Simulation summary

1. platinum sulfide Pt3S8 (space group R-3): DFT-PBEsol (remark: without LO-TO splitting) ω_max(Γ) 444 cm^-1
2. RhClBr2 (space group C2/m): r²SCAN+D3(BJ)-ATM one-third of the trace of the high-frequency dielectric tensor 5.598, directionally averaged long-wavelength refractive index 2.366
3. lanthanum orthoniobate (LaNbO4) (space group Cmc21): DFT-HSE06 calculated E_g 4.52 eV [experiment: LaNbO4 (C2/c): optical gap = 4.35 eV (from a fit that allows for excitons, at an unstated temperature, by diffuse reflectance, on a powder)]
4. Sc3Zr3Ru3Cu2Pt (space group Imm2): DFT-PBEsol longitudinal acoustic velocity (polycrystalline average) 5.001 km s⁻¹, v_t (polycrystal) 2.284 km s⁻¹, Debye temperature (elastic) 299.8 K
5. Cd2BiSbO6 (space group R-3): DFT-PBEsol calculated E_g 2.22 eV
6. lanthanum gold oxide LaAuO2 (space group R-3m): TASK calculated minimum direct band gap 3.800 eV
7. Ga3AlAs2Sb2 (space group Pmm2): DFT-PBEsol Debye temperature (elastic) 287.7 K
8. sodium platinum sulfide Na2PtS2 (space group Cmc21): evGW0@PBEsol calculated minimum direct band gap 2.944 eV